Calculated properties

| Crystal | Space group | System | Functional | Result | measured |
|---|---|---|---|---|---|
| triclinic Li2Zn6MnFeO14C2 | P1 | - | r2SCAN+U | modulus of elasticity in shear 33 GPa; Young's modulus 89 GPa | - |
| hexagonal BiSnCr2 | P-6m2 | - | r2SCAN+rVV10 | total magnetic moment per atom 0.00 Bohr magnetons per atom | - |
| monoclinic Tc4Cr2NaO5F13 | C2 | - | r2SCAN+U | modulus of elasticity in shear 41 GPa; Young's modulus 97 GPa | - |
| HfO(NO3)2 | P21/m | no spin | r2SCAN+rVV10 | calculated bandgap energy 3.74 eV | - |
| orthorhombic Tc4Ti4Sr7BaO24 | Pmmm | - | hybrid DFT (HSE06) | calculated smallest direct band-gap energy Eg,dir 2.60 eV | - |
| Zn2CrS4 | Pmn21 | - | r2SCAN+rVV10 | calculated smallest direct band-gap energy Eg,dir 1.03 eV | - |
| monoclinic Ta5LaN4 | C2/m | - | DFT (r2SCAN) | ρ 12.28 g/cm³; E_hull (compound itself excluded from the hull) 124 meV/atom; atomisation energy per atom 7.39 eV atom⁻¹; total DOS at the Fermi energy 0.29 per eV per atom | - |
| monoclinic W2TiO6 | P21/c | - | DFT (r2SCAN) | total magnetic moment per atom 0.00 Bohr magnetons per atom | - |
| cubic PbGa8As6Te | F-43m | - | DFT (r2SCAN) | ρ 5.62 g/cm³; E_hull (compound itself excluded from the hull) 111 meV/atom; atomisation energy per atom 3.11 eV atom⁻¹; total DOS at the Fermi energy 0.01 per eV per atom | - |
| orthorhombic BiAl5P4 | Pca21 | - | r2SCAN+rVV10 | ρ 3.53 g/cm³; E_hull (compound itself excluded from the hull) 50 meV/atom; atomisation energy per atom 4.08 eV atom⁻¹; total DOS at the Fermi energy 0.04 per eV per atom | - |
| WBeB | P63/mmc | - | DFT (r2SCAN) | total magnetic moment per atom 0.00 Bohr magnetons per atom | - |
| hexagonal AlNi2B3 | P63/mmc | - | DFT (r2SCAN) | enthalpy of formation 0.07 eV atom⁻¹ | - |
| Mn3Cr2Ge3O12 | Ia-3d | - | r2SCAN+U | modulus of elasticity in shear 68 GPa; Young's modulus 177 GPa | - |
| tetragonal RbKAgO4N | P4 | - | hybrid DFT (HSE06) | calculated smallest direct band-gap energy Eg,dir 2.25 eV | - |
| orthorhombic OsCr3O6F2 | Immm | - | r2SCAN+rVV10 | volume 10.3 Å³ per atom | - |
| triclinic V6Si2AsSe6 | P1 | - | DFT (r2SCAN) | modulus of elasticity in shear 19 GPa; Young's modulus 47 GPa | - |
| tetragonal Zn4SbSe2Br | I-42m | - | r2SCANh | calculated smallest direct band-gap energy Eg,dir 2.06 eV; calculated band-gap energy (incl. SOC) 1.83 eV; ρ 5.08 g/cm³; E_hull (compound itself excluded from the hull) 41 meV/atom | - |
| tetragonal BeCo2 | I4/mcm | (310) slab | DFT (r2SCAN) | surface energy γ 2.57 J/m^2 | - |
| tetragonal VYO4 | P4/nbm | - | DFT (r2SCAN) | bulk elastic modulus 153 GPa | VYO4 (I41/amd): bulk modulus = 130 GPa (powder, high-pressure X-ray diffraction in nitrogen) |
| trigonal Ge2As2Te5 | P-3m1 | - | r2SCAN+D4 | bulk elastic modulus 37 GPa | - |
| tetragonal TiCrO4 | I-4 | - | r2SCAN+U | enthalpy of formation -2.64 eV atom⁻¹ | - |
| trigonal Ni2Sb2Te5 | P-3m1 | - | r2SCAN+rVV10 | ρ 7.20 g/cm³; E_hull (compound itself excluded from the hull) 43 meV/atom; atomisation energy per atom 3.27 eV atom⁻¹; total DOS at the Fermi energy 0.32 per eV per atom | - |
| triclinic Zr6NS5O21F15 | P1 | - | DFT (r2SCAN) | volume 17.1 Å³ per atom | - |
| tetragonal CrPtYO5 | I4/mmm | - | r2SCAN+U | volume 14.7 Å³ per atom | - |